{"formula": "ordered Sc0.6In0.4N", "sg": "#12", "case": "(100) slab, 4.6 Å thick film", "xc": "GGA-PBE", "calculated band-gap energy [eV]": 0.00}
{"formula": "zinc-blende CdTe", "sg": "F-43m", "case": "(110) surface, 7.0 Å film", "xc": "PET-MAD-S 1.6 (machine-learned potential)", "surface formation energy [J/m2]": 0.32}
{"formula": "GeSi2", "sg": "#156", "case": "neutral Si vacancy (site 1 of 8), Ge-rich limit, 48-atom supercell", "xc": "PET-MAD-S 1.6 (machine-learned potential)", "defect formation energy [eV]": 2.92}
{"formula": "ScInO3", "sg": "#148", "case": "(0001) slab, 19.1 Å thick film", "xc": "r²SCAN", "calculated minimum vertical band gap [eV]": 3.502}
{"formula": "SnSb2S2Te2", "sg": "#166", "case": "neutral Sn antisite on the Te site, 28-atom host supercell", "xc": "r²SCAN+rVV10", "electronic DOS in a window of about ±0.4 eV centered on the Fermi energy [states/eV per atom]": 0.354}
{"formula": "ilmenite cadmium metastannate", "case": "(11-20) slab, 11.0 Å thick film", "xc": "PET-OMAD-S+D3(BJ) (machine-learned potential)", "surface formation energy [J/m2]": 1.53}
{"formula": "LiBa3N", "sg": "P63/mmc", "xc": "GGA-PBEsol", "lattice parameter along the a axis [angstrom]": 8.129, "c-axis lattice parameter [angstrom]": 6.782, "crystal density [g cm⁻³]": 3.704, "average nearest-neighbor distance [angstrom]": 2.963, "mean nearest-neighbour (NN) distance of lithium for a coordination number of 12 [angstrom]": 4.177, "lab value": "a = 8.182, c = 6.922 Å (powder X-ray diffraction)"}
{"formula": "PtNiGe2", "sg": "Pmc21", "case": "(010) surface, 6.1 Å film", "xc": "GGA-PBE", "workfunction [eV]": 4.71}
{"formula": "brookite (titanium dioxide)", "case": "(010) slab, 13.8 Å thick film", "xc": "GGA-PBEsol", "calculated minimum vertical band gap [eV]": 2.342, "lab value": "bulk TiO2 (brookite, Pbca): band gap = 3.0 eV"}
{"formula": "AuIn4", "sg": "Ccce", "xc": "GGA-PBEsol", "lattice parameter along the a axis [angstrom]": 6.424, "b [angstrom]": 11.78, "c-axis lattice parameter [angstrom]": 6.368, "crystal density [g cm⁻³]": 9.047, "average nearest-neighbor distance [angstrom]": 2.826, "shortest nearest-neighbor distance [angstrom]": 2.826}
{"formula": "rhombohedral aluminum carbide", "case": "(10-11) slab, 8.7 Å thick film", "xc": "GGA-PBE", "ionization energy [eV]": 4.27}
{"formula": "Cs4Tl3InI8", "sg": "#164", "xc": "GGA-PBEsol", "remark": "doubtful: it includes the strain energy of another functional's geometry", "ΔE_mix vs. P-3m1 CsTlI2 and P-3m1 CsInI2 [meV/atom]": 0.063}
{"formula": "indium(I) chloride", "sg": "#63", "case": "(001) slab, 11.3 Å thick film", "xc": "GGA-PBE", "calculated band-gap energy [eV]": 2.03}
{"formula": "cadmium stannate", "case": "film, in (010) orientation,, ≈10-Å-thick layer", "xc": "GGA-PBE", "EA [eV]": 5.23}
{"formula": "Hf2TiS6", "sg": "#12", "case": "two-dimensional crystal, 2 layers thick", "xc": "LDA", "remark": "doubtful: the cells may differ in a second way, such as a distortion that only some of them made, so their differences needn't come from the stated change", "electron effective mass m* [m0]": 0.48}
{"formula": "HfVO4", "sg": "Cmmm", "case": "(010) surface, 13.2 Å film", "xc": "GGA-PBEsol", "average nearest-neighbor distance [angstrom]": 1.922, "slab thickness d between the centres of the outermost atoms [angstrom]": 12.40, "shortest nearest-neighbor distance [angstrom]": 1.811}